MACE-MPA-0 (machine-learned potential) gives Zn4Si3GeO12 [#146] a V/N of 9 Å3/atom. r2SCAN gives PtTe5 [P2/m] a V/N of 30 Å3/atom. MACE-MPA-0 (machine-learned potential) predicts that Co6NiAgCu4 [#8] has a V/N of 12 Å3/atom. r2SCAN predicts that Zr2CrZn [P4/mmm] has a V/N of 18 Å3/atom. r2SCAN gives Ti2Mn2VFeAl2 [P-4m2] (remark: doubtful) a V/N of 14 Å3/atom. PBEsol gives RuSnPb7 [#174] a V/N of 27 Å3/atom. PBEsol gives YbAgGe [#189] a V/N of 20 Å3/atom. In the lab, it shows a volume of 19.81 Å³/atom (diffraction). r2SCAN predicts that Sr4Pd2Au [#166] has a V/N of 30 Å3/atom. r2SCAN+D3(BJ)-ATM+SOC predicts that CuIr3In8 [#221] has a V/N of 21 Å3/atom. r2SCAN+D4 gives In2S3 [#167] a V/N of 22 Å3/atom. In the lab, it shows a volume of 21.83 Å³/atom (diffraction). r2SCAN gives PtB2 [#59] a V/N of 10 Å3/atom. PBEsol gives La2Y2Ge2O [#139] a V/N of 24 Å3/atom. PET-OMAD-S (machine-learned potential) gives La2Sc2Ge2C [#139] a V/N of 22 Å3/atom. r2SCAN gives Y6Ga6Se2S [C2/m] a V/N of 22 Å3/atom. vdW-DF2 predicts that Si4SeS3 [#5] has a V/N of 26 Å3/atom. PBEsol predicts that LaFeCN [#129] has a V/N of 12 Å3/atom. PBEsol predicts that Mo2Co3Rh3 [#6] has a V/N of 13 Å3/atom. PBEsol predicts that Ni7PtAl4 [Pm] has a V/N of 12 Å3/atom. PBEsol predicts that ScO2 [#12] has a V/N of 10 Å3/atom. r2SCAN predicts that Ni2AgIn2 [#164] has a V/N of 17 Å3/atom. MACE-MPA-0 (machine-learned potential) gives InAlSe2 [#140] a V/N of 28 Å3/atom. PBEsol gives Ni6In2N [#225] a V/N of 12 Å3/atom. PBEsol predicts that Co6CuAg [#25] has a V/N of 11 Å3/atom. MACE-MPA-0 (machine-learned potential) predicts that HgGeSb2 [I-42d] has a V/N of 33 Å3/atom. rev-vdW-DF2 predicts that NiPt3O8 [#164] has a V/N of 11 Å3/atom. r2SCAN predicts that CrNi5 [#123] has a V/N of 11 Å3/atom. r2SCAN predicts that Sr2CuO2Br [#166] has a V/N of 22 Å3/atom. In the lab, Sr2CuO2Br (R-3m) shows a volume of 22.21 Å³/atom (diffraction). PBEsol gives Mg3ZnHf4N8 [#5] (remark: doubtful: it relaxed to a cell whose proportions differ from the given one's by over 8%) a V/N of 14 Å3/atom. PET-OMat-S (machine-learned potential) gives Ba3Sr2Pd [Immm] a V/N of 53 Å3/atom. PBEsol predicts that LiBaNb2O6 [P4/mmm] has a V/N of 13 Å3/atom. PET-OMat-S (machine-learned potential) predicts that SnSi4Ge4C [#1] has a V/N of 20 Å3/atom. HSE06 predicts that CaLaPdCu [#6] has a V/N of 25 Å3/atom.